Simulation summary

mixed-valence perovskite CsAuCl3 by revTPSS → volume 31.1 Å³ per atom [experiment: volume = 30.49 Å³/atom (diffraction)]
KEuGeS4 in P21, no. 4 by BEEF-vdW → volume 27.7 Å³ per atom [experiment: volume = 25.33 Å³/atom (167 K, diffraction)]
MoPt2-type VPt2 by HSE06 hybrid DFT → volume 14.6 Å³ per atom [experiment: volume = 14.39 Å³/atom (diffraction)]
Li2In2GeSe6 in Cc, no. 9 by DFT (PBEsol) → volume 25.4 Å³ per atom [experiment: volume = 25.68 Å³/atom (296 K, diffraction)]
ZrPt in Cmcm by PBE0 → volume 19.0 Å³ per atom [experiment: ZrPt (Pm-3m): volume = 18.13 Å³/atom (diffraction)]
ErPt3 in Pm-3m, no. 221 by vdW-DF2 → volume 19.1 Å³ per atom [experiment: volume = 16.63 Å³/atom (diffraction)]
gallium bromide in P21/c, no. 14 by optB88-vdW → volume 32.1 Å³ per atom [experiment: volume = 32.76 Å³/atom (diffraction)]
A15 Mo3Al in Pm-3n by DFT (PBE) → volume 15.3 Å³ per atom